DFT results

[LDA] ferroelectric LiTaO3 (remark: doubtful: it includes the strain energy of another functional's geometry): enthalpy of formation = -3.1 eV/atom [experimental value: formation enthalpy -1416 kJ/mol (rhombohedral, powder, 298 K, oxide melt solution calorimetry with thermochemical cycle)]